Computed values

According to LDA, YIr intermetallic (No. 221) has a volume of 18.9 Å³ per atom. Experiment gives it a volume of 19.65 Å³/atom (diffraction).

According to r²SCAN, Li2Cd3B2S7 (P1) has a volume of 20.9 Å³ per atom.

At the r²SCAN level, CaThSe2 (R3m) shows a volume of 26.4 Å³ per atom.

At the r²SCAN level, CALYO (No. 107) shows a volume of 11.2 Å³ per atom.

At the PBEsol level, Cu3Te2S (No. 38) shows a volume of 20.8 Å³ per atom.

According to r²SCAN+rVV10, Ag2TeS3 (No. 9) has a volume of 22.6 Å³ per atom. Experiment gives it a volume of 22.90 Å³/atom (diffraction).

According to r²SCAN, Zn2InTe2Cl3 (C2) has a volume of 31.2 Å³ per atom.

According to r²SCAN, W3SiP2 (No. 38) has a volume of 14.6 Å³ per atom.

At the r²SCAN level, francium uranium tantalum oxide (FrUTaO6) (No. 13) shows a volume of 17.6 Å³ per atom.

At the r²SCAN level, Tb4N2Se3 (No. 12) shows a volume of 23.1 Å³ per atom. Experimentally, it has a volume of 23.02 Å³/atom (diffraction).

At the r²SCAN level, Rb4(NO2)I3 (C2) shows a volume of 38.7 Å³ per atom.

At the rev-vdW-DF2 level, orthorhombic thallium fluoride (No. 57) shows a volume of 21.9 Å³ per atom. In experiments on it, the volume is 21.68 Å³/atom (diffraction).